First-principles data

ordered GaSe0.5S0.5, sheet by LDA+SOC => conduction-band effective mass 0.18 m₀
Co3Cu5 in P4/mmm by DFT-PBEsol => volume per atom 11 Å³ per atom
GeH3BrClF in Pnma by r²SCAN+D3(BJ) => directionally averaged hole effective mass (harmonic mean) 2.629 m₀
Mg5HgS4Se2 in P3m1, biaxial ε∥ = -1.5%, (11-20) plane by LAK => calculated direct band gap 1.851 eV
CoPdSe3 in R3c by DFT-PBEsol => volume per atom 18 Å³ per atom
Sc2CrAg in P4/mmm by DFT-r2SCAN => total magnetic moment per atom 0.6 μB/atom
C3H9Br2IS in C2/c, at 4 GPa by DFT-HSE06 => a 14.03 Å, length of lattice vector c 13.57 Å, calculated density 3.050 g/cm3, average distance from each atom to its closest neighbor 1.409 Å, shortest H–X distance (X in the first shell) 1.081 Å, longest H–X distance (X = first-shell neighbor) 1.088 Å; vs measured: C3H9Br2IS (C2/c): a = 15.057, b = 9.757, c = 14.982 Å (single crystal, 293 K, single-crystal X-ray diffraction, on the paper's own axes)
ordered GeSe0.25Te0.75 in Pm, 2 GPa by PET-MAD-S 1.6 (machine-learned potential) => volume per atom 25 Å³ per atom
TiFe2Si3 in Cmmm by DFT-PBEsol => lowest zone-center optical phonon frequency (negative if imaginary) 129.1 1/cm
WMn2B4 in Immm, ε_biax = +4.5% in the (010) plane, all other strains zero by DFT-PBEsol => total magnetic moment per atom 0.5 μB/atom
Sr4SbNBr2 in P21/m by DFT-PBEsol => formation enthalpy -1.4 eV atom⁻¹
TaSn2PtS8 in P2/m by SCAN+rVV10 (remark: doubtful: the average over energy may be far from the value at the Fermi level itself, and can even change the other way) => electronic density of states near the Fermi level (within about 0.4 eV) 0.234 states/eV per atom
TiW3S4Se4 in P3m1 by HSE06+D3(BJ) (remark: doubtful: it includes the strain energy of another functional's geometry) => formation enthalpy -0.9 eV atom⁻¹
In6P4AsSb in P3m1, at 6 GPa by DFT-PBEsol => volume per atom 25 Å³ per atom
Ru2CoNi2Al3 in R3m, +3% strain along the [1-100] axis, no transverse cell relaxation by DFT-HSE06 (remark: doubtful: the cells may be in different spin or electronic states, so their differences needn't come from the stated change) => total magnetic moment per atom 0.4 μB/atom
Ta2Nb3Ti2 in R-3m by PET-OMat-S (machine-learned potential) => volume per atom 18 Å³ per atom